Crystal & Space group & Functional & Remark & Formation energy [eV atom⁻¹] & expt. \\
\hline
SnTiS2Se2 & P-1 & rev-vdW-DF2 & doubtful: it relaxed to a cell whose proportions differ from the given one's by over 8% & -0.8 & - \\
Hf$_{4}$GaGeC$_{2}$ & No. 187 & DFT (r2SCAN) & - & -0.9 & - \\
HfRuGe & No. 187 & DFT (r2SCAN) & - & -0.6 & - \\
K2Tl3 & I4/mmm & r2SCAN+D3(BJ)-ATM & - & -0.1 & - \\
Cu$_{2}$HgSiSe$_{2}$Te$_{2}$ & No. 40 & PET-MAD-S 1.6 (machine-learned potential) & - & -0.2 & - \\
TaIrGe & P-42m & GAM & - & 0.0 & - \\
bismuth monotelluride & No. 194 & MS1 & - & 0.0 & BiTe (P-3m1): formation enthalpy -34 kJ/mol (298 K, EMF of concentration cells) \\
TiGe$_{3}$ & No. 63 & hybrid DFT (HSE06) & doubtful: it includes the strain energy of another functional's geometry & -0.2 & - \\
Si₈H₁₉AlCl₂N₂ & P2₁ & rev-vdW-DF2 & doubtful: it includes the strain energy of another functional's geometry & -0.2 & - \\
Pd$_{8}$CuAuIn$_{6}$ & No. 139 & DFT (PBEsol) & - & -0.4 & - \\
Cd$_{6}$HgTe$_{7}$ & No. 160 & vdW-DF2 & doubtful: it includes the strain energy of another functional's geometry & -0.3 & - \\
WMo2Pt2 & I4mm & DFT (r2SCAN) & - & -0.1 & - \\
NbMoS2Se2 & R3m & rev-vdW-DF2 & - & -1.0 & - \\
HgCd5S4Te2 & P3m1 & DFT (PBEsol) & - & -0.4 & - \\
Hf$_{3}$Pd$_{2}$Al$_{3}$ & No. 189 & DFT (r2SCAN) & - & -0.6 & - \\
RuRhFe$_{2}$P$_{4}$ & No. 6 & DFT (r2SCAN) & - & -0.5 & - \\
CoSn & No. 14 & DFT (PBEsol) & - & 0.0 & CoSn (P6/mmm): formation enthalpy -7 kcal/mol (298 K) \\
KZnInCl$_{6}$ & No. 149 & DFT (PBEsol) & - & -1.4 & - \\
PbZnSSe & No. 160 & DFT (r2SCAN) & - & -0.6 & - \\
ordered Sc$_{2}$Sn$_{0.5}$Ge$_{0.5}$Se & No. 10 & PET-OMAD-S (machine-learned potential) & - & -1.2 & - \\
NaZr$_{2}$Cl$_{6}$ & No. 162 & DFT (r2SCAN) & - & -1.9 & - \\
ordered BaAuAs$_{0.5}$Sb$_{0.5}$ & No. 187 & hybrid DFT (HSE06) & doubtful: it includes the strain energy of another functional's geometry & -1.0 & - \\
Y4Zn2Al & R-3m & DFT (PBEsol) & - & -0.2 & - \\
ordered Cd$_{0.25}$Zn$_{0.75}$Te & No. 121 & DFT (PBEsol) & - & -0.4 & - \\